1. HfCa₂GeO₆ [No. 87]: r2SCANh energy at which optical absorption first reaches 10 per micrometre 6.992 eV, R(589 nm) 10.25 %, n(589 nm) 1.942, absorption index k at 589 nm 0.000, n(193 nm) 2.459, absorption index k at 193 nm 0.001
2. InB₃N₂P₂ [No. 25], biaxially strained by +1.5% in the (010) plane: r2SCAN+rVV10 energy at which optical absorption first reaches 10 per micrometre 1.031 eV, R(589 nm) 32.56 %, n(589 nm) 3.003, absorption index k at 589 nm 1.337, n(193 nm) 2.460, absorption index k at 193 nm 0.654
3. SbScO3 [R3m]: HSE energy at which optical absorption first reaches 10 per micrometre 4.928 eV, R(589 nm) 11.41 %, n(589 nm) 2.020, absorption index k at 589 nm 0.000, n(193 nm) 2.788, absorption index k at 193 nm 0.772
4. CdGeZn₂O₄ [No. 10], constrained to the CdSnZn₂O₄ lattice: HSE energy at which optical absorption first reaches 10 per micrometre 2.913 eV, R(589 nm) 20.74 %, n(589 nm) 2.673, absorption index k at 589 nm 0.000, n(193 nm) 1.720, absorption index k at 193 nm 1.384
5. β-plumbous oxide [No. 57], +2% uniaxial deformation along [010], cell otherwise fixed: HSE energy at which optical absorption first reaches 10 per micrometre 3.522 eV, R(589 nm) 17.91 %, n(589 nm) 2.467, absorption index k at 589 nm 0.000, n(193 nm) 1.889, absorption index k at 193 nm 1.435; vs lab value: unstrained PbO (Pbcm): refractive index 2.61 (mineral optics)
6. Sb4S2Se3Te [Pm]: mTASK energy at which optical absorption first reaches 10 per micrometre 1.621 eV, R(589 nm) 51.78 %, n(589 nm) 5.539, absorption index k at 589 nm 1.785, absorption index k at 193 nm 1.638
7. AlGaSTeSe [No. 1]: B3PW91 energy at which optical absorption first reaches 10 per micrometre 3.667 eV, R(589 nm) 19.58 %, n(589 nm) 2.587, absorption index k at 589 nm 0.000, n(193 nm) 2.712, absorption index k at 193 nm 2.090
8. AlScGa₄Y₂N₈ [No. 38]: HSE energy at which optical absorption first reaches 10 per micrometre 4.060 eV, R(589 nm) 17.77 %, n(589 nm) 2.458, absorption index k at 589 nm 0.000, n(193 nm) 2.719, absorption index k at 193 nm 1.642
9. Na2ScBiSe2S2 [P2/m]: HSE energy at which optical absorption first reaches 10 per micrometre 3.278 eV, R(589 nm) 22.95 %, n(589 nm) 2.839, absorption index k at 589 nm 0.000, n(193 nm) 1.574, absorption index k at 193 nm 2.137
10. Nb2Os3Sn2 [R3m], -3% uniaxial strain along [0001]: r²SCAN energy at which optical absorption first reaches 10 per micrometre 1.363 eV, R(589 nm) 55.13 %, n(589 nm) 5.735, absorption index k at 589 nm 2.401, n(193 nm) 1.567, absorption index k at 193 nm 2.591
11. cubic BaTiO3 [Pm-3m]: GGA-PBEsol energy at which optical absorption first reaches 10 per micrometre 2.581 eV, R(589 nm) 23.76 %, n(589 nm) 2.893, absorption index k at 589 nm 0.155, n(193 nm) 2.225, absorption index k at 193 nm 0.726; vs lab value: refractive index 2.43 (cubic perovskite, visible light, above 120 C)
12. NbBi₂LiO₆ [No. 146], R3 ordering, 50% unlike pairs: GGA-PBEsol energy at which optical absorption first reaches 10 per micrometre 2.985 eV, R(589 nm) 24.11 %, n(589 nm) 2.929, absorption index k at 589 nm 0.000, n(193 nm) 2.056, absorption index k at 193 nm 2.005
13. Zn₂Mg₂S₂TeSe [No. 6], constrained to the Mg₂Cd₂S₂TeSe lattice: GGA-PBEsol energy at which optical absorption first reaches 10 per micrometre 2.936 eV, R(589 nm) 22.34 %, n(589 nm) 2.776, absorption index k at 589 nm 0.204, n(193 nm) 2.012, absorption index k at 193 nm 1.899
14. AlYO₂S [No. 99], biaxially strained by -1.2% in the (001) plane: r²SCAN energy at which optical absorption first reaches 10 per micrometre 4.878 eV, R(589 nm) 13.61 %, n(589 nm) 2.169, absorption index k at 589 nm 0.000, n(193 nm) 2.769, absorption index k at 193 nm 1.215
15. CdSnSSe [P63mc]: HSE energy at which optical absorption first reaches 10 per micrometre 1.966 eV, R(589 nm) 28.58 %, n(589 nm) 3.167, absorption index k at 589 nm 0.612, n(193 nm) 1.905, absorption index k at 193 nm 1.655
16. Li₉NSe₃ [No. 221], constrained to the Li₉NS₃ lattice: HLE16 energy at which optical absorption first reaches 10 per micrometre 4.925 eV, R(589 nm) 12.90 %, n(589 nm) 2.121, absorption index k at 589 nm 0.000, n(193 nm) 2.877, absorption index k at 193 nm 1.734
17. Tl₂SrBaI₆ [No. 146], uniaxially strained by +3% along [0001]: HSE energy at which optical absorption first reaches 10 per micrometre 4.522 eV, R(589 nm) 11.19 %, n(589 nm) 2.006, absorption index k at 589 nm 0.000, n(193 nm) 1.704, absorption index k at 193 nm 1.565
18. TiLi₂Na₂S₂O₂ [No. 12], pressurized to 4 GPa: HSE energy at which optical absorption first reaches 10 per micrometre 2.676 eV, R(589 nm) 21.94 %, n(589 nm) 2.734, absorption index k at 589 nm 0.262, n(193 nm) 1.844, absorption index k at 193 nm 0.756
19. Pb2Zn2SeTe3 [P-4m2], at 1.5 GPa: HSE energy at which optical absorption first reaches 10 per micrometre 1.787 eV, R(589 nm) 33.95 %, n(589 nm) 3.712, absorption index k at 589 nm 0.524, n(193 nm) 1.337, absorption index k at 193 nm 2.043
20. Sr₂Ca₂AsBiO [No. 107], biaxially strained by -3% in the (110) plane: HSE energy at which optical absorption first reaches 10 per micrometre 2.643 eV, R(589 nm) 26.37 %, n(589 nm) 3.091, n(193 nm) 1.667, absorption index k at 193 nm 1.907
21. AgGaSO [Pc], P1 order with 50% unlike pairs: evGW@r2SCAN energy at which optical absorption first reaches 10 per micrometre 3.550 eV, R(589 nm) 16.72 %, n(589 nm) 2.383, n(193 nm) 2.529, absorption index k at 193 nm 1.061
22. MoBiN₃ [No. 40]: r²SCAN energy at which optical absorption first reaches 10 per micrometre 1.552 eV, R(589 nm) 39.41 %, absorption index k at 589 nm 0.974, n(193 nm) 2.071, absorption index k at 193 nm 2.101
23. AlLaSe₂ [No. 8]: r²SCAN energy at which optical absorption first reaches 10 per micrometre 1.444 eV, R(589 nm) 42.47 %, n(589 nm) 3.864, absorption index k at 589 nm 1.791, n(193 nm) 1.913, absorption index k at 193 nm 2.239
24. HP-clinoenstatite magnesium metasilicate: GGA-PBEsol energy at which optical absorption first reaches 10 per micrometre 6.321 eV, R(589 nm) 7.499 %, n(589 nm) 1.754, absorption index k at 589 nm 0.000, n(193 nm) 2.025, absorption index k at 193 nm 0.158; vs lab value: MgSiO3 (clinoenstatite, P21/c): refractive index 1.66 (at 589 nm)
25. silicon(IV) chloride (SiCl₄) [No. 217], pressurized to 1 GPa: DD-r2SCANH energy at which optical absorption first reaches 10 per micrometre 10.35 eV, absorption index k at 589 nm 0.000, absorption index k at 193 nm 0.000
26. Lu₂Mg₂O₅ [No. 194]: HSE energy at which optical absorption first reaches 10 per micrometre 5.957 eV, R(589 nm) 8.465 %, n(589 nm) 1.821, absorption index k at 589 nm 0.000, n(193 nm) 2.189, absorption index k at 193 nm 0.278
27. CsPbI3 [Cmcm], +1.6% biaxial strain in the (001) plane: MS2 energy at which optical absorption first reaches 10 per micrometre 2.785 eV, R(589 nm) 17.93 %, n(589 nm) 2.469, absorption index k at 589 nm 0.000, n(193 nm) 1.835, absorption index k at 193 nm 0.651; vs lab value: unstrained CsPbI3 (phase not stated): refractive index 2.46 (at 435 nm)
28. GaNaTe₂ [No. 115]: HLE17 energy at which optical absorption first reaches 10 per micrometre 2.698 eV, R(589 nm) 21.01 %, n(589 nm) 2.687, absorption index k at 589 nm 0.114, n(193 nm) 2.238, absorption index k at 193 nm 1.545
29. RbCO [No. 139]: HSE energy at which optical absorption first reaches 10 per micrometre 5.565 eV, R(589 nm) 7.045 %, n(589 nm) 1.723, absorption index k at 589 nm 0.000, n(193 nm) 1.797, absorption index k at 193 nm 0.774
30. SnSr₂F₈ [No. 12]: HLE17 energy at which optical absorption first reaches 10 per micrometre 7.338 eV, R(589 nm) 2.752 %, n(589 nm) 1.398, absorption index k at 589 nm 0.000, n(193 nm) 1.540, absorption index k at 193 nm 0.018
31. BiZn₂SbO₆ [No. 148]: HSE energy at which optical absorption first reaches 10 per micrometre 4.265 eV, R(589 nm) 13.04 %, n(589 nm) 2.130, absorption index k at 589 nm 0.000, n(193 nm) 2.134, absorption index k at 193 nm 0.945
32. MnBeTe₂ [No. 122]: RS-DDH energy at which optical absorption first reaches 10 per micrometre 3.151 eV, R(589 nm) 22.55 %, n(589 nm) 2.808, absorption index k at 589 nm 0.000, n(193 nm) 2.541, absorption index k at 193 nm 2.127